Calculated properties

MnS2 (#205), FM spin arrangement
functional: r²SCAN
V/N: 14.0 Å³/atom

WGeSi (I4mm), -0.75% biaxial strain in the (001) plane
functional: LAK
V/N: 14.2 Å³/atom

La2RuAlO6 (#148), -1% axial strain in the [0001] direction
functional: SevenNet-l3i5 (machine-learned potential)
V/N: 11.9 Å³/atom

Ta5NbC6 (#12), +1.6% axial strain in the [100] direction
functional: r²SCAN
V/N: 11.3 Å³/atom

ordered Hf0.5Zr0.25Ti0.25O2 (#115), (001) biaxial strain, ε = +2.4%
functional: rSCAN
V/N: 13.6 Å³/atom

ScBiTi2O6 (#146)
functional: GGA-PBEsol
V/N: 11.6 Å³/atom

Mo3ReS8 (#44), +2.4% axial strain in the [100] direction
functional: DFT-LDA
V/N: 16.9 Å³/atom

CuInO2 (R3m), +1.5% uniaxial strain along [11-20]
functional: r²SCAN
V/N: 13.4 Å³/atom
expt.: unstrained CuInO2 (R-3m): volume 13.60 Å³/atom (diffraction)

WC (P63mc)
functional: GGA-PBEsol
V/N: 12.4 Å³/atom
expt.: WC (P-6m2): volume 10.38 Å³/atom (diffraction)

AgCuAl4 (#123)
functional: MACE-MPA-0 (machine-learned potential)
V/N: 18.4 Å³/atom

Pb4SSe3 (Pmm2), started as Pmm2
functional: GFN1-xTB (tight binding)
V/N: 25.8 Å³/atom

Na3AsSe4 (P-421c), +1.5% biaxial strain in the (001) plane
functional: GGA-PBEsol
V/N: 24.6 Å³/atom

zinc blende GaP (#216)
functional: PBE+D3
V/N: 20.9 Å³/atom
expt.: volume 20.24 Å³/atom (diffraction)

Sc3RuIr2P3 (#38), (010) biaxial strain, ε = -2%
functional: PET-OMAD-S (machine-learned potential)
V/N: 14.3 Å³/atom

ZnGeN2 (#160)
functional: PET-MAD-S 1.6 (machine-learned potential)
V/N: 11.5 Å³/atom
expt.: ZnGeN2 (Pna21): volume 11.40 Å³/atom (diffraction)

α-TiPd, +4.5% axial strain in the [010] direction
functional: PET-MAD-S 1.6 (machine-learned potential)
V/N: 15.7 Å³/atom
expt.: unstrained TiPd (Pm-3m): volume 16.08 Å³/atom (diffraction)

HfTi4V2N7 (R3m)
functional: MACE-MPA-0 (machine-learned potential)
V/N: 9.7 Å³/atom

FeAuNi2 (#166)
functional: SevenNet-0 (machine-learned potential)
V/N: 13.8 Å³/atom

NaNbO3 (#161)
functional: GGA-PBEsol
V/N: 11.9 Å³/atom
expt.: volume 11.93 Å³/atom (84 K, diffraction)

La2ScTl9 (#164)
functional: GGA-PBEsol
V/N: 26.5 Å³/atom

YGaAlN3 (Imm2)
functional: revPBE
V/N: 11.3 Å³/atom

ordered YGa0.5Al0.5N2 (#8)
functional: PET-OMat-S (machine-learned potential)
V/N: 14.8 Å³/atom

Mn2Sb2O5 (P-3m1), at 4.5 GPa
functional: rev-vdW-DF2
V/N: 12.9 Å³/atom

PbCaHf2O6 (I-42m)
functional: r²SCAN
V/N: 13.3 Å³/atom